Simulation summary

We ran PET-OMAD-S (machine-learned potential) on HfSiC2 (space group P3m1) (P = 4 GPa) and found that its average volume per atom is 13 Å³/atom. When wurtzite ZnO (space group P63mc) (P = 6 GPa) is calculated with Tersoff (force field), the average volume per atom is 11 Å³/atom. Experiment gives ZnO (P63mc) at ambient pressure a volume of 11.80 Å³/atom (diffraction).